We ran r2SCAN on CeZr3 in Pm-3m and found that its density of states at the Fermi level is 1.608 states/eV per atom and its mean Fermi velocity is 3.403 10⁵ m/s.

When zinc-blende GaN in F-43m (+2.25% uniaxial strain along [111], other dimensions held) is calculated with PBE, the static dielectric constant is 11.5. Measurements on unstrained GaN (zincblende, F-43m) find a static permittivity of 9.4 (300 K).

When zinc-blende AlAs in F-43m (+2% biaxial strain in the (111) plane) is calculated with GFN1-xTB (tight binding), the volume is 22.3 Å³ per atom. When unstrained AlAs (F-43m) is measured, the volume is 22.67 Å³/atom (diffraction).

When HgGeSe2 in Pmn2_1, #31 ((001) biaxial strain, ε∥ = +2.4%, ε⊥ = 0) is calculated with HSE06 (remark: doubtful), the calculated band gap is 1.00 eV.

We ran r2SCAN on Ti4PtNi3Si4 in Pm (-1.2% biaxial strain in the (001) plane) (remark: doubtful: the average over energy may be far from the value at the Fermi level itself, and can even change the other way) and found that its density of states within about 0.4 eV of the Fermi level is 0.442 states/eV per atom.

We ran WC on the Nb-Al compound NbAl5 in P-3m1, #164 and found that its density of states within about 0.4 eV of the Fermi level is 0.475 states/eV per atom.

When the Co-Ni-Al compound CoNi5Al6 in P2/m, #10 ((001) plane strained biaxially by -1.6%) is calculated with PBE, the lattice constant a is 6.331 Å, the lattice constant b is 2.850 Å, the lattice constant c is 8.227 Å, the density is 5.990 g/cm³, the mean distance to the nearest neighbour is 2.474 Å and the shortest distance from Co to its first shell of neighbours is 2.460 Å.

We ran PET-OMAD-S+D3(BJ) (machine-learned potential) on the scandium indium gallium arsenide ScIn3Ga2As6 in Cm, #8 and found that its shear modulus (Hill average) is 19.09 GPa, its Young's modulus (Hill average) is 51.77 GPa, its Poisson's ratio (Hill average) is 0.356, its longitudinal speed of sound in a polycrystal is 4.003 km/s, its transverse speed of sound in a polycrystal is 1.893 km/s and its elastic Debye temperature is 215.7 K.

When the Li-Ni-Hg-Sn compound Li4NiHg2Sn in R3m, #160 ([0001] axis strained uniaxially by -0.8%) is calculated with r2SCAN, the density of states within about 0.2 eV of the Fermi level is 0.317 states/eV per atom, the energy relative to the unstrained cell is 0.425 meV/atom and the uniaxial stress, positive in tension is -0.649 GPa.

When the yttrium scandium aluminum nitride YScAlN3 in Imm2, #44 ([001] axis strained uniaxially by +1.2%) is calculated with r2SCAN, the longest distance from Y to its first shell of neighbours is 2.398 Å and the mean transverse strain is -0.259 %.

We ran PBE on a two-dimensional (2D) nanosheet of Ge2SSe (strained +2.4% along both in-plane axes) and found that its electron affinity is 3.47 eV.

When NaNiO2 in P21/c (+1% biaxial strain in the (001) plane) is calculated with PET-OMat-S (machine-learned potential), the energy relative to the unstrained cell is 1.288 meV/atom and the mean in-plane stress, positive in tension is 1.989 GPa.

When gallium telluride in R3m, #160 is calculated with HSE06@PBE, the calculated band gap is 0.49 eV. When GaTe (monoclinic, C2/m) is measured, the band gap is 1.7 eV.

We ran PBEsol on the iron gallium telluride FeGa2Te4 in P-42m, #111 (remark: not the ground state) and found that its net magnetic moment is 0.55 μB per atom.

When VCa2GeO6 in P4/mmm, #123 is calculated with CHGNet 0.3.0 (machine-learned potential) (remark: without LO-TO splitting), the highest zone-center phonon frequency is 668 cm⁻¹.

When the cobalt zinc oxide CoZnO3 in R-3, #148 ([0001] axis strained uniaxially by +0.5%) is calculated with PBEsol, the lattice constant a is 4.878 Å, the lattice constant c is 13.58 Å, the density is 6.135 g/cm³, the mean distance to the nearest neighbour is 1.878 Å, the shortest distance from O to its first shell of neighbours is 1.855 Å and the longest distance from O to its first shell of neighbours is 1.968 Å.

We ran PBE on AlIn3Sb3As in Pmmm, #47 and found that its volume is 26.5 Å³ per atom.

When Ru8GeSi7 in Cm, #8 is calculated with MACE-MPA-0 (machine-learned potential), the bulk modulus is 198 GPa.

We ran PBEsol on the nickel antimonide Ni3Sb in R-3m, #166 (lattice parameters set to Ni3Ru values) and found that its net magnetic moment is 0.18 μB per atom.

When the indium gallium telluride In3GaTe4 in I422, #97 is calculated with r2SCAN, the lattice constant a is 8.468 Å, the lattice constant c is 7.186 Å, the density is 5.958 g/cm³, the mean distance to the nearest neighbour is 3.019 Å, the shortest distance from Ga to its first shell of neighbours is 3.584 Å and the longest distance from Ga to its first shell of neighbours is 3.593 Å.

When ReVS3Te in P3m1 is calculated with PBE+D3(BJ), the density is 7.257 g/cm³, the mean distance to the nearest neighbour is 2.421 Å, the lattice constant a is 3.185 Å, the lattice constant c is 12.00 Å and the mean distance from the Re site to its 3 nearest neighbours is 2.364 Å.

When β-silicon nitride ([0001] axis strained uniaxially by +1%) is calculated with non-SCC DFTB (tight binding), the energy relative to the unstrained cell is 1.692 meV/atom and the uniaxial stress, positive in tension is 5.172 GPa.

We ran GFN1-xTB (tight binding) on Al3PAs2 in P3m1, #156 and found that its shear modulus (Hill average) is 31.06 GPa, its Young's modulus (Hill average) is 80.93 GPa, its elastic constant C11 is 117.8 GPa, its elastic constant C12 is 47.94 GPa, its elastic constant C13 is 39.48 GPa and its elastic constant C33 is 125.9 GPa.

When K3ClBr2 in P-6m2 (on the lattice of Tl3ClBr2) is calculated with PBEsol, the lowest optical phonon at the zone centre (negative if imaginary) is 47.16 cm⁻¹.

When a two-dimensional (2D) nanosheet of SnSSe (uniaxial ε = -1.2% along the shortest lattice translation) is calculated with optB88-vdW, the mean electron effective mass is 0.36 electron masses.

We ran LDA on 2H β-gallium selenide and found that its calculated band gap is 0.61 eV. When it is measured, the band gap is 1.98 eV (295 K, optical absorption).

When WSiC2 in R3m, #160 is calculated with MACE-MPA-0 (machine-learned potential), the volume is 11.5 Å³ per atom.

We ran r2SCAN on 10H-silicon carbide in P3m1, #156 (+2% [1-100] uniaxial strain, lateral dimensions fixed) and found that its calculated smallest direct gap is 3.485 eV. As measured, unstrained SiC (3C, F-43m) has a smallest direct gap of 6.0 eV (298 K).

We ran PBEsol on a two-dimensional (2D) nanosheet of phosphorus and found that its mean in-plane Young's modulus of the sheet is 54.90 N/m.

We ran HSE06@PBE on the magnesium zinc telluride MgZnTe2 in R3m, #160 (0.5 GPa) and found that its calculated smallest direct gap is 2.240 eV.

We ran PBE on alpha-Ga2O3 in R-3c and found that its lowest optical phonon at the zone centre (negative if imaginary) is 143.4 cm⁻¹.

We ran PBE on the potassium osmium molybdenum oxide K2OsMoO6 in P4/mmm, #123 and found that its formation energy is -1.66 eV per atom.